Simulation summary

formula, symmetry, case, method, remark, result, lab value
"polar orthorhombic ZrO₂ (S.G. 29, Pca21), 4.69% O site vacancies, uncompensated", -, "stress-free, Zr32O61 cell", PBEsol, not checked against measurements, cell length a 5.253 Å; lattice constant b 5.054 Å; lattice constant c 5.039 Å, -
"Al₀.₇₅Sc₀.₂₅N with 8.33% cation-site Ga doping in the layered-hexagonal (h-BN-type) phase, layers held planar", -, "clamped to the wurtzite phase's (0001) plane at 0% biaxial strain, one quasi-random Al32Sc12Ga4N48 cell", r2SCAN+rVV10, not checked against measurements, cell length a 3.224 Å; lattice constant c 4.511 Å, -
rs-GaN with 4.17 cation% Li and 8.33 cation% Zr, -, "stress-free, one quasi-random Ga42Zr4Li2N48 cell", r2SCAN+rVV10, not checked against measurements, cell length a 4.259 Å, -
polar orthorhombic (Pca21) ZrO2 with Ge on 6.25% of the cation sites, -, "(001) film at +2% biaxial strain, one quasi-random Zr30Ge2O64 cell", LDA, not checked against measurements, cell length a 5.333 Å; lattice constant b 5.098 Å; lattice constant c 4.955 Å, -
perovskite (SrTiO₃)_8 containing 4 substitutional Ba at Sr positions, -, "one quasi-random cell, (001) film at -3% biaxial strain, space group P42mc, pseudocubic axes a ≤ b", r2SCAN+rVV10, not checked against measurements; for one orientation of the dopants, a-axis length 3.832 Å; lattice parameter b 3.832 Å; lattice parameter c 4.152 Å; V_cell/Z 60.96 Å3; avg. ∠M–X–M (X = anion linking MX₆ octahedra) 169.7 deg, -
"ZnO with 33.3% cation-site Cd doping in the layered-hexagonal (h-BN-type) phase, layers held planar", -, "stress-free, one quasi-random Zn32Cd16O48 cell", PBEsol, not checked against measurements, cell length a 3.544 Å; lattice constant c 4.611 Å, -
anatase TiO2 with 4 interstitial H and 1 Ti vacancy in 16 formula units, -, "lowest arrangement found, stress-free, space group P-4, the ideal anatase cell's axes a ≤ b", r2SCAN+rVV10, not checked against measurements, a-axis length 3.773 Å; lattice parameter b 3.773 Å; lattice parameter c 9.562 Å; V_cell/Z 34.03 Å3, -
PtCu₃, "Pm3̄m, No. 221", -, PBEsol, -, cell length a 3.6669 Å, a = 3.682 Å (ordered Cu3Au type)
polar o-phase of Hf₀.₅Zr₀.₅O₂ (Pca2_1) with Sn substituting 6.25% of the cations and 1.56% of the O sites left vacant without charge compensation, -, "stress-free, one quasi-random Hf15Zr15Sn2O63 cell", PBEsol, not checked against measurements, cell length a 5.256 Å; lattice constant b 5.026 Å; lattice constant c 5.068 Å, -
rutile TiO₂ supercell (8 formula units) containing 1 interstitial H plus 1 Al substituting for Ti, -, "lowest arrangement found, (110) film clamped to the lattice of IrO2, space group P1, the ideal rutile cell's axes a ≤ b", PBEsol, not checked against measurements, a-axis length 4.437 Å; lattice parameter b 4.524 Å; lattice parameter c 3.154 Å; V_cell/Z 31.66 Å3; maximum lattice angle deviation from 90° 1.0 deg, -
polar orthorhombic (Pca21) HfO2 with N on 3.12% of the anion sites and F on 3.12% of the anion sites, -, "stress-free, Hf32O60N2F2 cell", r2SCAN+rVV10, not checked against measurements, cell length a 5.232 Å; lattice constant b 5.026 Å; lattice constant c 5.060 Å, -
"(Mg, Ti)-codoped w-AlN with Mg on 16.7% and Ti on 16.7% of cation sites", -, "(0001) film at 0% biaxial strain, one quasi-random Al32Mg8Ti8N48 cell", r2SCAN, not checked against measurements, cell length a 3.189 Å; lattice constant c 5.016 Å, -
"(Ca, Ti)-codoped w-AlN with Ca on 8.33% and Ti on 8.33% of cation sites", -, "(0001) film at 0% biaxial strain, one quasi-random Al40Ca4Ti4N48 cell", r2SCAN, not checked against measurements, cell length a 3.184 Å; lattice constant c 5.028 Å, -
TaIr, "Pmma, No. 51", axes b < c < a, r2SCAN, -, cell length a 13.781 Å; lattice parameter b 2.861 Å; lattice parameter c 4.829 Å, "a = 13.661, b = 2.83, c = 4.803 Å (diffraction, on the paper's own axes)"
polar orthorhombic (Pca21) Hf0.5Zr0.5O2 with Sc on 6.25% of the cation sites and compensating vacancies on 1.56% of the O sites, -, "(111) film at 0% biaxial strain, one quasi-random Hf15Zr15Sc2O63 cell", r2SCAN+rVV10, not checked against measurements, cell length a 5.237 Å; lattice constant b 5.037 Å; lattice constant c 5.082 Å, -
TiRuGe, "Ima2, No. 46", axes c < a < b, r2SCAN, -, cell length a 7.188 Å; lattice parameter b 11.317 Å; lattice parameter c 6.558 Å, -
rutile TiO₂, -, "(111) film clamped to the lattice of IrO2, space group C2/m, the ideal rutile cell's axes a ≤ b", r2SCAN+rVV10, not checked against measurements; its symmetry isn't settled, a-axis length 4.549 Å; lattice parameter b 4.549 Å; lattice parameter c 2.986 Å; V_cell/Z 30.88 Å3; maximum lattice angle deviation from 90° 1.9 deg, -
LiNi2Sn, Fm-3m, -, RPBE, the lattice has imaginary phonons at 295 K in one or more functionals, cell length a 6.0716 Å, a = 5.963 Å (diffraction)
Heusler ScCu₂In, -, -, PBEsol, -, cell length a 6.317 Å, a = 6.362 Å (MnCu2Al type)
GaN, "P6₃mc, No. 186", "wurtzite structure, under a constant hydrostatic pressure of 4 GPa", PBEsol, -, cell length a 3.164 Å; lattice parameter c 5.156 Å, -
rutile cell of 8 TiO₂ formula units in which zirconium replaces 1 of the titanium atoms, -, "(001) film at -2% biaxial strain, space group C2, the ideal rutile cell's axes a ≤ b", LDA, not checked against measurements, a-axis length 4.497 Å; lattice parameter b 4.497 Å; lattice parameter c 3.000 Å; V_cell/Z 30.34 Å3; maximum lattice angle deviation from 90° 0.5 deg, -
"Pca21-phase HfO₂ in which Zr fills adjacent cation planes normal to a in turn, on 75% of the cation sites", -, "stress-free, Zr24Hf8O64 cell", r2SCAN, -, cell length a 5.277 Å; lattice constant b 5.061 Å; lattice constant c 5.088 Å, -
rutile TiO2 with 1 Mg for Ti and 1 W for Ti in 8 formula units, -, "lowest arrangement found, stress-free, space group P1, the ideal rutile cell's axes a ≤ b", LDA, not checked against measurements, a-axis length 4.578 Å; lattice parameter b 4.579 Å; lattice parameter c 2.943 Å; V_cell/Z 30.84 Å3; maximum lattice angle deviation from 90° 0.2 deg, -
polar orthorhombic (Pca21) ZrO2, -, (111) film at -2% biaxial strain, LDA, not checked against measurements, cell length a 5.168 Å; lattice constant b 4.981 Å; lattice constant c 4.998 Å, -